* 2H-copper scandium oxide [P6₃/mmc, hexagonal], (112̄0) facet, 8.0 Å film: GGA-PBE ionization energy 4.0 eV
* Sb2Se3 [Pnma], sheet, 2 layers: LDA ionization energy 5.1 eV; vs expt.: Sb2Se3 (orthorhombic, Pbnm setting, Pnma): ionisation energy 5.13 eV ((100) face, XPS valence band edge and secondary electron cut-off)